Simulation summary

As (arsenic) (Cmce)
functional: PBE+D3
density of states within about 0.4 eV of the Fermi energy: 0.093 states/eV per atom
max. Γ phonon freq. (computed cell): 253.2 cm⁻¹

RbGeBrI$_{2}$ (Cm), +2.4% strain applied along the [001] axis
functional: PBEsol
remark: doubtful
minimum first-shell coordination distance d$_{min}$ of Rb: 3.716 Å

ZrCs$_{2}$Br$_{3}$I$_{3}$ (R3m)
functional: r2SCAN
remark: doubtful
electron band mass: 1.55 m_e

WSnO$_{5}$ (Pmc2$_{1}$), biaxially strained by +1.6% in the (100) plane, cell otherwise fixed
functional: PBE
calculated E$_{g}$: 1.67 eV

AgAl2NbCo8 (P3m1)
functional: PBEsol
mean atomic volume: 12.0 Å³/atom

PtZrSi$_{2}$ (Pmma)
functional: PBE
mean atomic volume: 16.7 Å³/atom

B1 lanthanum monoantimonide
functional: r²SCAN+D4
B$_{0}$: 56 GPa
observed: bulk modulus 71.5 GPa

L12 Ni3Fe (Pm-3m)
functional: PBEsol
mean atomic volume: 10.6 Å³/atom
observed: volume 11.14 Å³/atom (diffraction)

ZrHf$_{3}$N$_{4}$ (Cmmm), +0.5% strain applied along the [001] axis
functional: PBE
mean atomic volume: 11.8 Å³/atom

wurtzite boron nitride, +1% strain applied along the [0001] axis
functional: PBEsol
wavenumber of the lowest-lying optical phonon at the Brillouin zone centre (negative if imaginary): 467.1 cm⁻¹
ε$_{∞}$ (isotropic average): 4.660
observed: unstrained BN (phase not stated): electronic permittivity 4.5

Ti$_{2}$SnBa$_{3}$O$_{9}$ (P4/mmm), -0.5% (100) biaxial strain
functional: rigid-ion Morse (force field)
mean atomic volume: 13.2 Å³/atom

Ruddlesden-Popper dibarium stannate (I4/mmm), -1.5% (110) biaxial strain
functional: rigid-ion Morse (force field)
mean atomic volume: 16.0 Å³/atom
observed: unstrained Ba2SnO4 (I4/mmm): volume 16.17 Å³/atom (diffraction)

rock-salt yttrium monobismuthide
functional: PBEsol
mean atomic volume: 30.3 Å³/atom

PtKRbI$_{6}$ (F-43m), under uniaxial strain of +1.5% in the [111] direction, other dimensions fixed
functional: PBEsol
calculated lowest direct band-gap energy E$_{dir}$: 0.277 eV

Rb2V4O9 (P42/m)
functional: r2SCAN
net magnetization: 0.27 μ_B/atom

ScB$_{5}$N$_{6}$ (P-6m2)
functional: optB88-vdW
remark: doubtful: it includes the strain energy of another functional's geometry
E$_{f}$: -0.45 eV/atom

Bi$_{2}$Ag$_{3}$SbTe$_{6}$ (P-3m1)
functional: PBE
mean atomic volume: 29.5 Å³/atom

W2MoGe3Si3 (Cm)
functional: LAK
density of states within about 0.2 eV of the Fermi energy: 0.078 states/eV per atom

TiS$_{2}$ (titanium disulphide) (P6$_{3}$/mmc)
functional: PBE+D3(BJ)
B$_{0}$: 49 GPa
observed: TiS2 (P-3m1): bulk modulus 45.9 GPa

Ti$_{2}$NbMoO$_{8}$ (C2/m), at p = 2 GPa
functional: PBEsol
density of states within about 0.4 eV of the Fermi energy: 0.438 states/eV per atom
spin polarization near E$_{F}$: 19.94 %
max. atomic spin moment m$_{s}$: 0.647 Bohr magnetons

Ni$_{2}$Pd (Immm), moments aligned ferromagnetically
functional: PBE
net magnetization: 0.57 μ_B/atom

In6P5As (P3m1)
functional: HSE06
calculated E$_{g}$: 0.94 eV

FeCo2Sn3 (Cmmm), +1% uniaxial strain along [100], other dimensions held
functional: PET-OMat-S (machine-learned potential)
E(ε) − E(0): 0.730 meV per atom
uniaxial stress (tension positive): 1.308 GPa

TlCu$_{2}$Lu (Fm-3m)
functional: PBEsol
elastic modulus C$_{44}$: 57.76 GPa
Poisson's ratio from the Hill-averaged bulk and shear moduli: 0.325
longitudinal sound velocity v$_{l}$ (polycrystalline): 3.526 km/s
transverse wave speed c$_{T}$ in a polycrystalline solid: 1.796 km/s
Debye characteristic temperature from elastic data: 232.7 K

Sr$_{2}$Cs$_{5}$As$_{3}$ (I4/mmm), +0.75% (100) biaxial strain
functional: LAK
calculated E$_{g}$: 0.48 eV

Pt3IrAl4 (R3), -1% uniaxial strain along [0001]
functional: PBEsol
average strain perpendicular to the loading direction: 0.353 %

CsSb$_{2}$Se$_{6}$ (Fd-3m)
functional: PBE
E$_{f}$: -0.18 eV/atom

TaNbS5 (I4mm)
functional: revPBE
density of states within about 0.2 eV of the Fermi energy: 0.448 states/eV per atom

AlCu$_{3}$ (P4/mmm)
functional: r2SCAN
density of states within about 0.2 eV of the Fermi energy: 0.291 states/eV per atom
average Fermi velocity: 10.54 10⁵ m/s

K$_{2}$FCl (P4/mmm)
functional: PBE+D3(BJ)
mean atomic volume: 26.3 Å³/atom

β-tritin tetranitride
functional: PET-OMAD-S (machine-learned potential)
wavenumber of the lowest-lying optical phonon at the Brillouin zone centre (negative if imaginary): -267.4 cm⁻¹

TaNbAsP (Cm)
functional: r2SCAN
mean atomic volume: 16.6 Å³/atom